Computed values

CuAlSn2O6 [R3, No. 146] | rigid-ion Morse (force field) (remark: without LO-TO splitting) | ω_max(Γ) 814 cm^-1
ScN [P63/mmc] | optB88-vdW | electron band mass 0.37 m_e
Ba2LaSbO6 [R-3, No. 148], biaxially strained by +2% in the (0001) plane | PET-OMat-S (machine-learned potential) | energy relative to the unstrained structure 7.911 meV per atom | average in-plane normal stress (+ tensile, − compressive) 3.820 GPa
CoIr3Si4 [Pm, No. 6] | PET-OMat-S (machine-learned potential) | volume 14 Å³ per atom
TaNbO5 [Pm, No. 6], ε_[100] = -1.5%, uniaxial | GGA-PBEsol (remark: doubtful) | directional harmonic mean hole mass ⟨1/mh*⟩⁻¹ 2.139 m_e
GeSSe [P3m1], +1% uniaxial strain along [11-20] | PBE+D3(BJ) | density of states within about 0.2 eV of the Fermi energy 0.211 states/eV per atom | energy relative to the unstrained structure 0.573 meV per atom | tension-positive uniaxial stress 0.914 GPa
Ti2Nb3CN4 [Immm] | PET-OMAD-S (machine-learned potential) | isotropic shear modulus μ (Hill approximation) 145.8 GPa | isotropic Young's modulus in the Voigt–Reuss–Hill (VRH) scheme 372.5 GPa | Poisson's ratio νH in the Hill approximation 0.278 | vL (polycrystal) 8.090 km/s | transverse wave speed cT in a polycrystalline solid 4.489 km/s | Debye temperature derived from elastic moduli 687.4 K
Na4Au2SbAs [Amm2], on the lattice of Na4Ag2SbAs | GGA-PBE | calculated minimum direct band gap 0.429 eV
Na2NbBiO6 [R-3, No. 148] | MACE-MPA-0 (machine-learned potential) | isotropic shear modulus μ (Hill approximation) 49.26 GPa | isotropic Young's modulus in the Voigt–Reuss–Hill (VRH) scheme 129.7 GPa | elastic stiffness coefficient c11 216.4 GPa | elastic stiffness coefficient c12 74.50 GPa | elastic stiffness coefficient c13 77.42 GPa | elastic stiffness coefficient c33 173.4 GPa
perovskite barium zirconium sulfide, biaxially strained by -1.5% in the (010) plane | HSE06@PBE | calculated band-gap energy 2.0 eV [lab value: unstrained BaZrS3 (perovskite, Pnma): band gap = 1.73 eV (direct, UV-Vis and photoluminescence)]
GaAlSb2 [P3m1] | LDA | volume 28 Å³ per atom
Nb2MoRu9 [P4/mmm, No. 123], biaxially strained by -3% in the (110) plane | GGA-PBE | density of states within about 0.4 eV of the Fermi energy 1.014 states/eV per atom | energy relative to the unstrained structure 50.43 meV per atom | average in-plane normal stress (+ tensile, − compressive) -18.67 GPa
Ti [Fm-3m] | WC | volume 17 Å³ per atom [lab value: Ti (P63/mmc): volume = 17.66 Å³/atom (diffraction)]
In2AlGaO6 [R3], at 6 GPa | GGA-PBEsol | volume 10 Å³ per atom
Sn2Ge5Si [P3m1], +3.38% shear strain between [11-20] and [1-100] | HSE06 (remark: doubtful: the step to a band edge, which was taken from another method's bands, may not hold here) | calculated band-gap energy 0.2 eV
4H-CdI2 [P63mc] | SevenNet-l3i5+D3(BJ) (machine-learned potential) | energy relative to the R3m phase 0.30 meV per atom
LuFe6Ga6 [Immm, No. 71] | GGA-PBE | volume 14 Å³ per atom
HgCdSb [F-43m, No. 216] | LDA (VWN) | density of states within about 0.2 eV of the Fermi energy 0.545 states/eV per atom | mean Fermi velocity ⟨vF⟩ 8.518 10⁵ m/s
VCrMo2N4 [P-3m1, No. 164] | GGA-PBE (remark: doubtful) | a 2.805 Å | lattice constant c 10.88 Å | ρ_calc 7.854 g/cc | ⟨dNN⟩ 2.086 Å | shortest N–neighbor distance in the first coordination shell 2.047 Å | d_max from N to its first coordination shell 2.181 Å
fluorite CdF2 [Fm-3m] | LDA | volume 12 Å³ per atom [lab value: volume = 13.03 Å³/atom (diffraction)]
MnPt [P4/mmm] | RPBE (remark: doubtful: the run may have ended in a false, metastable or unconverged electronic or spin state) | density of states within about 0.4 eV of the Fermi energy 0.540 states/eV per atom | highest spin moment of any atom 3.437 Bohr magnetons [lab value: ordered moment = 4.3 μB (powder, for Mn, 295 K, neutron diffraction)]
Ba2TiSnO6 [Pmm2, No. 25], biaxially strained by +1.2% in the (100) plane | GGA-PBE | energy relative to the unstrained structure 2.662 meV per atom | average in-plane normal stress (+ tensile, − compressive) 2.675 GPa
W4Hf3Si5 [Cm, No. 8] | PET-OMAD-S (machine-learned potential) | volume 16 Å³ per atom
Sn3Sb [Pmmm, No. 47] | r²SCAN | volume 29 Å³ per atom